| crystal | symmetry | measured | method | result |
|---|---|---|---|---|
| wurtzite ZnO | P63mc | bulk modulus = 141.1 GPa (zincite, adiabatic) | BLYP | bulk modulus K 120 GPa |
| Ba3ThSe7 | Imm2, #44 | - | BEEF-vdW | lattice parameter along the a axis 5.888 Å; unit-cell parameter b 12.668 Å; lattice parameter c 9.711 Å |
| BaLa2ZnO5 | I4/mcm | - | PBE | formation energy per atom -2.79 eV/atom |
| YAG (yttrium aluminium garnet) | - | shear modulus = 114 GPa (single crystal, 295 K, from measured single-crystal elastic constants), Young's modulus = 284 GPa (ceramic), Poisson's ratio = 0.25 (garnet, single crystal, average from measured elastic constants, Brillouin scattering), C11 = 334 GPa (single crystal, 298 K), C12 = 111.2 GPa (garnet, single crystal, 300 K) | r2SCAN+D3 | modulus of elasticity in shear (isotropic) 115 GPa; Young's modulus (isotropic average) 287 GPa; isotropic Poisson's ratio 0.249; elastic stiffness c11 343 GPa; elastic stiffness c12 115 GPa; elastic stiffness c13 115 GPa |
| FeB-type YPt | - | - | HSE06+D3 | lattice parameter along the a axis 6.795 Å; unit-cell parameter b 4.516 Å; lattice parameter c 5.443 Å |
| CsInTe2 | C2/c, #15 | - | revTPSS | lattice parameter along the a axis 12.505 Å; unit-cell parameter b 12.505 Å; lattice parameter c 18.386 Å; angle β between lattice vectors a and c 99.77 degrees |
| PbBi2S4 | Pnma, #62 | - | optB88-vdW | elastic stiffness c33 84.3 GPa; elastic stiffness c44 36.0 GPa; elastic stiffness c66 22.9 GPa |
| CaBi2 | Cmcm, #63 | a = 4.697, b = 17.069, c = 4.613 Å (diffraction, on the paper's own axes) | HSEsol | lattice parameter along the a axis 4.734 Å; unit-cell parameter b 16.895 Å; lattice parameter c 4.485 Å |